{"formula": "zinc-blende AlAs", "sg": "F-43m", "xc": "GW (G0W0 from PBE)", "calculated lowest direct bandgap [eV]": 2.709, "experiment": "smallest direct gap = 3.02 eV (zincblende, 300 K, earlier measurement quoted from literature)"}
{"formula": "SeZn", "case": "+1% (110) biaxial strain", "xc": "HSE03", "calculated lowest direct bandgap [eV]": 2.192, "experiment": "unstrained SeZn (F-43m): band gap = 2.8 eV (bulk)"}